Computed values

Task: estimate the Stillinger-Weber (force field) result for Cd5S4Se in Cm.
Answer: volume 25.4 Å³ per atom

Task: estimate the HSE06+D3(BJ) result for ordered SnS<sub>1.5</sub>Te<sub>0.5</sub> in Pmn2<sub>1</sub>.
Answer: volume 24.2 Å³ per atom

Q: What does GGA-PBEsol give for AuSnBi in F-43m?
A: The volume is 26.5 Å³ per atom.

Task: estimate the PET-OMAD-S (machine-learned potential) result for In<sub>4</sub>AlPAs<sub>4</sub> in Imm2 (under uniaxial strain of +1% in the [100] direction).
Answer: volume 26.6 Å³ per atom

Task: estimate the r²SCAN result for LiLa<sub>2</sub>RuO<sub>6</sub> in C2/m (remark: not the ground state).
Answer: volume 12.1 Å³ per atom
In the lab, LiLa2RuO6 (P21/c) shows a volume of 12.20 Å³/atom (diffraction).

Q: What does HSE give for TiTaWRu<sub>3</sub> in P3m1?
A: The volume is 14.9 Å³ per atom.

Q: What does PET-OMat-S (machine-learned potential) give for IrNi<sub>4</sub> in I4/m?
A: The volume is 11.6 Å³ per atom.

Task: estimate the r²SCAN+D3(BJ)-ATM+SOC result for Pd<sub>5</sub>Hg in C2/m.
Answer: volume 15.5 Å³ per atom

Q: What does SevenNet-l3i5 (machine-learned potential) give for HgZn<sub>3</sub>STe<sub>3</sub> in R3m?
A: The volume is 28.9 Å³ per atom.

Q: What does r²SCAN give for Mg<sub>4</sub>Te<sub>7</sub>O in R3?
A: The volume is 27.0 Å³ per atom.

Q: What does r²SCAN give for Al<sub>5</sub>N<sub>2</sub>P<sub>3</sub> in R3m?
A: The volume is 16.2 Å³ per atom.

Q: What does PET-OMAD-S (machine-learned potential) give for MgNbGa<sub>2</sub> in P4/mmm?
A: The volume is 16.2 Å³ per atom.

Task: estimate the HSE result for Mg<sub>3</sub>BN<sub>3</sub> in P4/mmm (at 16 GPa).
Answer: volume 9.6 Å³ per atom
In experiments on Mg3BN3 (P63/mmc) at ambient pressure, the volume is 12.46 Å³/atom (diffraction).

Q: What does r²SCAN give for PbSi4C in Imm2?
A: The volume is 19.3 Å³ per atom.

Task: estimate the EAM (force field) result for hcp Cu in P63/mmc.
Answer: volume 12.0 Å³ per atom
In experiments on Cu (Fm-3m), the volume is 11.83 Å³/atom (diffraction).

Q: What does HSE give for B<sub>6</sub>P<sub>2</sub>AsSb<sub>3</sub> in P3m1?
A: The volume is 15.0 Å³ per atom.